Calculated properties

AgTeF5 (space group Pnma); r²SCAN+rVV10; Vzz(Ag): 1.63 ×10²¹ V/m²; asymmetry parameter of the electric field gradient at Ag: 0.97; Vzz(Te): -37.4 ×10²¹ V/m²; asymmetry parameter of the electric field gradient at Te: 0.02
KNpF6 (space group P-31c); DFT (r2SCAN); ΔEf: -3.52 eV per atom
lithium gold gallium selenide LiAuGa2Se4 (space group I-4); DFT (r2SCAN); calculated minimum direct band gap with spin-orbit coupling: 1.12 eV
wadeite-type K2SnSi3O9; DFT (r2SCAN); atomic volume: 13.7 A^3/atom [experiment: volume 13.75 Å³/atom (diffraction)]
intermetallic HfNi4Zn8 (space group I4/mmm); DFT (r2SCAN); reflectance at a wavelength of 450 nm: 54 %; reflectance at a wavelength of 550 nm: 57 %; reflectance at a wavelength of 633 nm: 55 %; reflectance at a wavelength of 650 nm: 55 %
C8H17N5O5Zn (space group C2); r²SCAN+rVV10 shifted to the HSE06 gap; 589 nm refractive index for polarization 20° off the c-axis: 1.56; nb(589 nm): 1.65; refractive index n at 19° from [100] (λ = 589 nm): 1.67
Sc8GeP3Te4 (space group R-3m); DFT (r2SCAN); average QTAIM atomic volume of Sc: 11.6 Å³; average QTAIM atomic volume of Ge: 30.9 Å³; average QTAIM atomic volume of P: 29.3 Å³; average QTAIM atomic volume of Te: 36.2 Å³
yttrium indium telluride Y2InTe4 (space group Fd-3m); r²SCAN+rVV10; DOS at EF: 0.36 per eV per atom
HgNpGeI6 (space group P312); r²SCAN+rVV10 shifted to the HSE06 gap; n(E ⊥ c) at 589 nm: 2.56; index of refraction for c-polarized light (589 nm): 2.35
RbPbPS4 (space group P212121); r²SCAN + spin-orbit coupling; r2SCAN band gap with spin-orbit coupling: 2.41 eV
Al16Si2B6O37 (space group C2/m); DFT (r2SCAN); electron effective mass m*: 0.57 m_0
intermetallic BaCa2Ag (space group Cmcm); DFT (r2SCAN); normalized volume derivative of the magnetic moment, (V/M)(dM/dV): 0.35; bulk modulus B: 18.1 GPa
copper telluride Cu3Te4 (space group C2/m); DFT (r2SCAN); Im ε_inter at ħω = 0.5 eV: 113; Im ε_inter at ħω = 0.75 eV: 65; Im ε_inter at ħω = 1 eV: 39; Im ε_inter at ħω = 1.25 eV: 23; Im ε_inter at ħω = 1.5 eV: 16; Im ε_inter at ħω = 2 eV: 6.8
orthorhombic-I hafnium dioxide (space group Pbca); DFT (r2SCAN); stiffness matrix element C44: 138 GPa; stiffness matrix element C55: 108 GPa; stiffness matrix element C66: 106 GPa
monostrontium ruthenate (SrRuO3) (space group Cmcm); r²SCAN shifted to the HSE06 gap; long-wavelength refractive index: 2.61; electronic part of the relative permittivity (εel): 6.83; optical constant n at 589 nm: 2.92; long-wavelength birefringence: 0.612; birefringence (λ = 589 nm): 1.108; direct absorption onset at α = 1 μm⁻¹: 1.96 eV
strontium digallide (SrGa2) (space group P6/mmm); DFT (r2SCAN); reflectance at a wavelength of 450 nm: 36 %; reflectance at a wavelength of 550 nm: 45 %; reflectance at a wavelength of 633 nm: 54 %; reflectance at a wavelength of 650 nm: 54 %
potassium copper cobalt fluoride K2CuCoF6 (space group P4/mmm); r²SCAN+U; number of electrons in occupied 3p states per K atom: 6.0; DOS-weighted average of E − EF over occupied K 3p states: -12.83 eV; number of electrons in occupied 3d states per Cu atom: 9.2; DOS-weighted average of E − EF over occupied Cu 3d states: -2.67 eV; number of electrons in occupied 3d states per Co atom: 7.1; DOS-weighted average of E − EF over occupied Co 3d states: -3.52 eV
Yb2NCl3 (space group P-1); DFT (r2SCAN); local magnetic moment on N: 0.17 μ_B
intermetallic ZrMn2Ni9 (space group P4/mmm); DFT (r2SCAN); reflectance at a wavelength of 450 nm: 58 %; reflectance at a wavelength of 550 nm: 61 %; reflectance at a wavelength of 633 nm: 59 %; reflectance at a wavelength of 650 nm: 57 %
rubidium potassium palladium chloride RbKPdCl4 (space group Pmmm); r²SCAN+rVV10; atomic volume: 29.7 A^3/atom
NbV6Sn6 (space group P6/mmm); DFT (r2SCAN); Re εr at 633 nm wavelength: 4.9; optical dielectric constant (imaginary part, 633 nm): 21
C15H12BrClN2O3 (space group Cc); r²SCAN+rVV10; ΔEf: -0.16 eV per atom
CaRu2B2 (space group C2/c); DFT (r2SCAN); number of electrons in occupied 4d states per Ru atom: 7.4; DOS-weighted average of E − EF over occupied Ru 4d states: -2.93 eV; number of electrons in occupied 2p states per B atom: 2.4; DOS-weighted average of E − EF over occupied B 2p states: -3.65 eV
C10H10N4O3 (space group C2); r²SCAN+rVV10; electron effective mass m*: 9.20 m_0
calcium nickel copper antimonide Ca2NiCu3Sb4 (space group P-4m2); DFT (r2SCAN); number of electrons in occupied 3d states per Ni atom: 9.0; DOS-weighted average of E − EF over occupied Ni 3d states: -1.49 eV; number of electrons in occupied 3d states per Cu atom: 9.8; DOS-weighted average of E − EF over occupied Cu 3d states: -3.51 eV; number of electrons in occupied 5s states per Sb atom: 1.7; DOS-weighted average of E − EF over occupied Sb 5s states: -9.84 eV
rubidium silver silicide Rb3AgSi4 (space group Pmmn); DFT (r2SCAN); electron effective mass m*: 0.60 m_0
C2H2F3NO (space group P212121); r²SCAN+rVV10 shifted to the HSE06 gap; long-wavelength refractive index: 1.48; electronic part of the relative permittivity (εel): 2.18; optical constant n at 589 nm: 1.49; long-wavelength birefringence: 0.140; birefringence (λ = 589 nm): 0.148; Abbe number: 71
LaRuPF (space group P4/nmm); DFT (r2SCAN); net spin moment: 0.07 Bohr magnetons per atom
hafnium tungsten boride HfWB2 (space group Amm2); DFT (r2SCAN); Fermi-level density of states g(EF) in the presence of SOC: 0.15 per eV per atom; cohesive energy Ec including the spin-orbit interaction: 7.20 eV per atom
lanthanum indium selenide La5InSe8 (space group I-4); r²SCAN+rVV10; number of electrons in occupied 4p states per Se atom: 4.5; barycentre of the filled part of the Se 4p band referenced to the valence band edge Ev: -2.88 eV
intermetallic Hf6FeSn2 (space group P-62m); DFT (r2SCAN); bulk modulus B0: 123 GPa
Zr3PdPt2Zn2Al (space group Amm2); DFT (r2SCAN); shortest Pd–Al bond length: 2.51 Å; shortest Pd–Zn bond length: 2.61 Å; shortest Pt–Al bond length: 2.67 Å; shortest Zr–Pt bond length: 2.80 Å